Computed values

[GGA-PBEsol] Al1 Co2 Ga1 (space group P4/mmm), +1% strain applied along the [110] axis: lattice constant a = 2.850 Å, lattice constant c = 5.615 Å, density = 7.815 g/cm³, mean distance to the nearest neighbour = 2.446 Å, shortest distance from Ga to its first shell of neighbours = 2.445 Å, longest distance from Ga to its first shell of neighbours = 2.461 Å
[r²SCAN] K4 P2 Zn1 (space group C222₁), biaxially strained by +3% in the (001) plane: longest distance from Zn to its first shell of neighbours = 2.194 Å, strain normal to the (001) plane = -1.701 %
[optB88-vdW] Hf1 Se4 Zr1 (space group P2₁/m): theoretical smallest direct gap = 0.753 eV
[GGA-PBE] 2H-Ag: density of states within about 0.2 eV of the Fermi level = 0.284 states/eV per atom, mean Fermi velocity = 13.48 10⁵ m/s, energy relative to the fcc structure = 4.27 meV/atom
[GW (G₀W₀@PBEsol)] monoclinic ZrO₂: theoretical smallest direct gap = 5.268 eV [measured: smallest direct gap = 5.3 eV (monoclinic, electron energy loss spectroscopy)]
[revTPSS] O6 Pb2 Ti1 Zr1 (space group P4/mmm) (remark: doubtful): mean electron mass = 0.72 electron masses
[GGA-PBE] As1 Ge2 V1, isolated sheet, biaxial in-plane strain ε = +0.5%: density of states within about 0.2 eV of the Fermi level = 0.451 states/eV per atom, energy relative to the unstrained cell = 0.207 meV/atom, mean in-plane stress, positive in tension = 0.259 N/m
[GGA-PBEsol] Co3 Ge2 (space group P-6m2), +0.75% strain applied along the [0001] axis: lattice constant a = 3.877 Å, lattice constant c = 4.839 Å, density = 8.491 g/cm³, mean distance to the nearest neighbour = 2.316 Å, shortest distance from Co to its first shell of neighbours = 2.238 Å, longest distance from Co to its first shell of neighbours = 2.563 Å
[r²SCAN] Se2 Ti1, isolated sheet: density of states within about 0.2 eV of the Fermi level = 0.179 states/eV per atom
[GGA-PBEsol] NbSF2 (space group P4/mmm), -1.5% biaxial strain in the (001) plane: strain normal to the (001) plane = 0.181 %
[GGA-PBE] Ge2 Se1 Te1 (space group R3m), biaxially strained by -2% in the (0001) plane: theoretical smallest direct gap = 0.583 eV
[PET-MAD-S 1.6 (machine-learned potential)] O2 Si1 (space group P1), biaxially strained by -3.6% in the (001) plane: energy relative to the unstrained cell = 10.39 meV/atom, mean in-plane stress, positive in tension = -2.497 GPa
[GGA-PBEsol] Fe1 Li2 Ni1 O4 (space group I-4m2): net moment = 0.42 μB per atom
[GGA-PBEsol] Hf4 N5 Zr1 (space group R-3m), uniaxial ε_[11-20] = +1%, ε⊥ = 0: theoretical band gap = 0.00 eV
[MACE-MPA-0 (machine-learned potential)] Ga3 In1 Mg2 O8 (space group R-3m): elastic constant C44 = 62.76 GPa, Poisson's ratio (Hill average) = 0.301, longitudinal speed of sound in a polycrystal = 6.865 km/s, transverse speed of sound in a polycrystal = 3.666 km/s, elastic Debye temperature = 542.3 K
[r²SCAN] K1 S1 Sc1 Te1 (space group Pmm2) (remark: doubtful): mean electron mass = 2.20 electron masses
[GGA-PBE] Gd1 O6 V2 Y1 (space group P4/mmm), using the LaGdV₂O₆ cell parameters (remark: doubtful): net moment = 0.73 μB per atom
[rev-vdW-DF2] Se6 Ti1 W2 (space group R-3): volume = 20.7 Å³ per atom
[GW (G₀W₀@PBE)] Au1 Rb1 Se1 (space group Cmcm): theoretical smallest direct gap = 3.140 eV
[GGA-PBEsol] Hg1 K1 (space group P-1), biaxially strained by +1.5% in the (001) plane: volume = 36.5 Å³ per atom [measured: unstrained Hg1 K1 (P-1): volume = 36.73 Å³/atom (diffraction)]
[AM05] Hf1 N4 Ti2 V1 (space group P2/m): density of states within about 0.2 eV of the Fermi level = 0.486 states/eV per atom, spin polarisation near the Fermi level = -0.13 %, largest spin moment on one atom = 0.163 μB
[GGA-PBEsol] Sn3Ge3N8 (space group R3), -1.6% biaxial strain in the (0001) plane: energy relative to the unstrained cell = 5.490 meV/atom, mean in-plane stress, positive in tension = -3.963 GPa
[PET-OMat-S+D3(BJ) (machine-learned potential)] rock-salt NaCl (space group Fm-3m): energy of formation = -2.08 eV per atom [measured: formation enthalpy = -411.15 kJ/mol (halite, 298 K)]
[PET-OMAD-S (machine-learned potential)] Al (space group Fm-3m), -1% uniaxial strain along [111]: energy relative to the unstrained cell = 0.542 meV/atom, uniaxial stress, positive in tension = -1.078 GPa